DFT results

HSE06 run on (110) BaSr3S4 surface (P4/mmm), BaSr3S4-terminated, with BaSr3S4 beneath, from the bulk band edges finished: ionization energy = 5.1 eV
HSE06 run on ceria (CeO2) (Fm-3m), (110) facet, CeO2-terminated, with CeO2 beneath, from the bulk band edges finished: ionization energy = 6.1 eV; vs observed: CeO2 (Fm-3m): ionisation energy = 8.1 eV (film, (100) face, photoelectron spectroscopy)
r2SCAN+U run on (001) NiV2Te2O10 surface (P-1), O-terminated, with O and V beneath, from the bulk band edges finished: ionization energy = 6.5 eV
r2SCAN+rVV10 run on (110) Ca2Bi surface (I4/mmm), terminated by a half layer of Ca, with CaBi beneath, from the bulk band edges finished: ionization energy = 2.4 eV
r2SCAN+U run on (100) BaMnB2O5 surface (P21/c), O-terminated, with Ba beneath, from the bulk band edges finished: ionization energy = 3.3 eV
r2SCAN+rVV10 run on (100) Cd2TeSe surface (P-4m2), terminated by a half layer of CdTe, with CdSe beneath, from the bulk band edges finished: ionization energy = 5.8 eV
HSE06 run on (111) Ca3MgTe4 surface (P4/mmm), CaTe-terminated, with CaTe and MgTe beneath, from the bulk band edges finished: ionization energy = 4.9 eV
r²SCAN run on (10-11) BaGe7P12 surface (R-3), terminated by a half layer of Ba, with Ge beneath, from the bulk band edges finished: ionization energy = 4.5 eV
r²SCAN run on (001) Ba2CuF6 surface (Cmce), terminated by a half layer of F, with F beneath, from the bulk band edges finished: ionization energy = 6.1 eV
HSE06 run on (011) Ni3(BO3)2 surface (Pnnm), O-terminated, with NiO beneath, from the bulk band edges finished: ionization energy = 6.9 eV
r²SCAN run on (010) InVO4 surface (Cmcm), terminated by a half layer of In, with 2 O beneath, from the bulk band edges finished: ionization energy = 9.2 eV
HSE06 run on Mg4P6ON12 (I-43m), (211) surface, ending in half a plane of N over N, from the bulk band edges finished: ionization energy = 7.2 eV
r²SCAN run on (111) LaY7O12 surface (I212121), terminated by 3 O, with 3 O and 3 O beneath, from the bulk band edges finished: ionization energy = 5.8 eV
r²SCAN run on (112) Zr3SiO8 surface (I-42m), O-terminated, with O and 2 O beneath, from the bulk band edges finished: ionization energy = 7.3 eV
HSE06 run on (010) SnPO3F surface (P21/c), OF-terminated, with Sn beneath, from the bulk band edges finished: ionization energy = 6.9 eV
HSE06 run on (010) Ag2TeSeS2 surface (Cc), S-terminated, with Ag beneath, from the bulk band edges finished: ionization energy = 6.0 eV